Sr2SnSe5 (space group P21212) was studied in HSE06 hybrid DFT, where its computed E$_{g}$ (direct) equals 1.80 eV and its computed fundamental gap including spin–orbit effects equals 1.71 eV.
tetragonal Ba$_{2}$TaVO$_{6}$ (space group No. 139) was studied in PBE0, where its computed E$_{g}$ (direct) equals 2.82 eV, its mass per unit volume equals 7.57 g/cc and its E$_{hull}$ (compound itself excluded from the hull) equals -24 meV/atom.
Within HSE06 hybrid DFT, orthorhombic BaAg$_{2}$SiSe$_{4}$ (space group No. 23) is found to have a computed E$_{g}$ (direct) of 1.44 eV.
Within HSE06 hybrid DFT, monoclinic Sr$_{4}$Bi$_{6}$Se$_{13}$ (space group No. 11) is found to have a computed E$_{g}$ (direct) of 0.89 eV and a computed fundamental gap including spin–orbit effects of 0.47 eV.
Experimentally, Cu2S (γ (chalcocite), P21/c) has a smallest direct gap of 1.83 eV (film, 300 K, transmission and reflection). Within HSE06 hybrid DFT, monoclinic Cu$_{2}$S (space group No. 4) is found to have a computed E$_{g}$ (direct) of 1.46 eV.
Within HSE06 hybrid DFT, rhombohedral GaSiTe (space group No. 166) is found to have a computed E$_{g}$ (direct) of 1.64 eV and a computed fundamental gap including spin–orbit effects of 1.12 eV.
tetragonal CuMg$_{2}$ScTe$_{4}$ (space group No. 82) was studied in HSE06 hybrid DFT, where its computed E$_{g}$ (direct) equals 2.71 eV.
Within HSE06 hybrid DFT, monoclinic GaAsO$_{3}$ (space group No. 15) is found to have a computed E$_{g}$ (direct) of 5.29 eV.
tetragonal Sr$_{2}$MgO$_{2}$Br$_{2}$ (space group No. 139) was studied in HSE06 hybrid DFT, where its computed E$_{g}$ (direct) equals 5.64 eV.
Experiment gives WS2 (phase not stated) a smallest direct gap of 1.93 eV (single crystal, 5 K, exciton transition at K point, optical absorption). hexagonal WS$_{2}$ (space group No. 190) was studied in HSE06 hybrid DFT, where its computed E$_{g}$ (direct) equals 1.97 eV.
Within HSE06+D3, monoclinic LiAlSn$_{2}$S$_{4}$ (space group No. 4) is found to have a computed E$_{g}$ (direct) of 2.14 eV, a computed fundamental gap including spin–orbit effects of 1.97 eV, a mass per unit volume of 3.81 g/cc and an E$_{hull}$ (compound itself excluded from the hull) of 80 meV/atom.
orthorhombic AgZnSeBr (space group No. 29) was studied in HSE06 hybrid DFT, where its computed E$_{g}$ (direct) equals 2.43 eV and its computed fundamental gap including spin–orbit effects equals 2.31 eV.
orthorhombic Al$_{4}$As$_{2}$S$_{3}$ (space group No. 36) was studied in HSE06 hybrid DFT, where its computed E$_{g}$ (direct) equals 3.80 eV and its computed fundamental gap including spin–orbit effects equals 3.53 eV.
As measured, HgIn2Se4 (I-4) has a band gap of 1.45 eV. As measured, HgIn2Se4 (I-4) has a band gap of 1.58 eV (experimental column of Table 2). tetragonal HgIn$_{2}$Se$_{4}$ (space group No. 121) was studied in HSE06 hybrid DFT, where its computed E$_{g}$ (direct) equals 1.35 eV and its computed fundamental gap including spin–orbit effects equals 1.22 eV.
Experimentally, MoSe2 (P63/mmc) has a smallest direct gap of 1.42 eV (bulk). Within r2SCAN+rVV10, 3R-MoSe2 (space group R3m) is found to have a computed E$_{g}$ (direct) of 1.55 eV.
trigonal Sc$_{2}$GaSiSe$_{4}$ (space group No. 164) was studied in HSE06 hybrid DFT, where its computed E$_{g}$ (direct) equals 1.88 eV, its computed fundamental gap including spin–orbit effects equals 1.23 eV, its mass per unit volume equals 4.05 g/cc and its E$_{hull}$ (compound itself excluded from the hull) equals 41 meV/atom.
Within HSE06 hybrid DFT, monoclinic LiAgCd$_{2}$Ga$_{2}$S$_{6}$ (space group No. 7) is found to have a computed E$_{g}$ (direct) of 2.72 eV, a computed fundamental gap including spin–orbit effects of 2.71 eV, a mass per unit volume of 4.13 g/cc and an E$_{hull}$ (compound itself excluded from the hull) of 14 meV/atom.
Within HSE06 hybrid DFT, triclinic CsTbBr$_{4}$ (space group No. 2) (remark: 4f levels left out) is found to have a computed E$_{g}$ (direct) of 4.94 eV.
Within HSE06 hybrid DFT, tetragonal CsHf$_{4}$O$_{7}$N (space group No. 84) is found to have a computed E$_{g}$ (direct) of 4.94 eV.
orthorhombic TlBaI$_{3}$ (space group No. 62) was studied in HSE06 hybrid DFT, where its computed E$_{g}$ (direct) equals 3.61 eV.
orthorhombic Mg$_{2}$ThS$_{4}$ (space group No. 62) was studied in HSE06 hybrid DFT, where its computed E$_{g}$ (direct) equals 1.84 eV and its computed fundamental gap including spin–orbit effects equals 1.83 eV.
Within HSE06 hybrid DFT, LiSrGaO3 (space group Cc) is found to have a computed E$_{g}$ (direct) of 4.91 eV and a computed fundamental gap including spin–orbit effects of 4.77 eV.
Na3LiSn2O6 (space group C2/m) was studied in HSE06 hybrid DFT, where its computed E$_{g}$ (direct) equals 4.71 eV and its computed fundamental gap including spin–orbit effects equals 4.59 eV.
Within HSE06 hybrid DFT, tetragonal BeZnSi$_{2}$P$_{4}$ (space group No. 82) is found to have a computed E$_{g}$ (direct) of 1.95 eV.
Within HSE06 hybrid DFT, triclinic GaC$_{2}$H$_{6}$TeBr (space group No. 1) is found to have a computed E$_{g}$ (direct) of 2.89 eV.
Within r2SCAN+rVV10, tetragonal CsCuWTe$_{4}$ (space group No. 82) is found to have a computed E$_{g}$ (direct) of 1.16 eV.
Experimentally, Sb4Se3S3 (alloy, Pnma) has a band gap of 1.33 eV (nanostructure, optical absorption). Within r2SCAN+rVV10, orthorhombic Sb$_{4}$Se$_{3}$S$_{3}$ (space group No. 26) is found to have a computed E$_{g}$ (direct) of 1.25 eV.
CuAu-ordered InAlAs$_{2}$ was studied in HSE06 hybrid DFT, where its computed E$_{g}$ (direct) equals 1.46 eV, its computed fundamental gap including spin–orbit effects equals 1.35 eV, its mass per unit volume equals 4.75 g/cc and its E$_{hull}$ (compound itself excluded from the hull) equals 14 meV/atom.
Within HSE06 hybrid DFT, tetragonal AlPaS$_{4}$ (space group No. 141) is found to have a computed E$_{g}$ (direct) of 2.10 eV.
monoclinic Be$_{4}$ZrN$_{4}$ (space group No. 15) was studied in HSE06 hybrid DFT, where its computed E$_{g}$ (direct) equals 3.12 eV.
BaZrSe3 (space group Pnma) was studied in HSE06 hybrid DFT, where its computed E$_{g}$ (direct) equals 0.94 eV and its computed fundamental gap including spin–orbit effects equals 0.87 eV.
monoclinic LiMgAl$_{3}$TiSi$_{2}$O$_{12}$ (space group No. 4) was studied in HSE06 hybrid DFT, where its computed E$_{g}$ (direct) equals 5.31 eV.